With DFT-PBEsol, we obtain for a two-dimensional (2D) nanosheet of copper monobromide (remark: without LO-TO splitting) a highest zone-center phonon frequency of 185 cm⁻¹.

As measured, SiC (P63mc) has a band gap of 3.33 eV (2H). Calculations on 2H-carborundum (started as wurtzite) with GW (G0W0 from PBE) yield a calculated band gap of 3.14 eV.

With optB86b-vdW, we obtain for orthorhombic PdNiGeSi (space group Pmm2) (at 1.5 GPa) a density of states within about 0.2 eV of the Fermi level of 0.304 states/eV per atom and a mean Fermi velocity of 6.277 10⁵ m/s.

Experimentally, unstrained ZnS (sphalerite, F-43m) has a static permittivity of 8. With DFT-PBEsol, we obtain for zinc-blende ZnS (space group F-43m) (+2.4% uniaxial strain along [111]) a static dielectric constant of 9.2.

Calculations on Pb4C3Ge (space group P-4m2) with DFT (LDA) yield a volume of 19.8 Å³ per atom.

With DFT-r2SCAN, we obtain for In2SeS (space group Pmn21) a calculated smallest direct gap of 1.911 eV.

Calculations on rhombohedral magnesium germanium nitride (space group R-3m) (-1.6% uniaxial strain along [0001]) with DFT-PBE yield an energy relative to the unstrained cell of 3.337 meV/atom and a uniaxial stress, positive in tension of -6.658 GPa.

Calculations on Na2GeO3 (space group Cmc21) (at 5 GPa) with DFT-r2SCAN yield a longest distance from Ge to its first shell of neighbours of 1.819 Å and a change in volume of -6.742 %.

Calculations on HfTe (space group P-6m2) with DFT (LDA) (remark: without LO-TO splitting) yield a highest zone-center phonon frequency of 191 cm⁻¹.

With DFT-PBE, we obtain for FePd6In (space group P4/mmm) a density of 10.75 g/cm³, a mean distance to the nearest neighbour of 2.754 Å, a lattice constant a of 3.981 Å, a lattice constant c of 7.887 Å and a mean distance from the In site to its 12 nearest neighbours of 2.853 Å.

Calculations on germanium-IV with DFT-r2SCAN yield a density of states within about 0.2 eV of the Fermi level of 0.111 states/eV per atom.

In experiments on TiH2 (Fm-3m), the volume is 7.25 Å³/atom (diffraction). With DFT (LDA), we obtain for cubic titanium(II) hydride a volume of 6.8 Å³ per atom.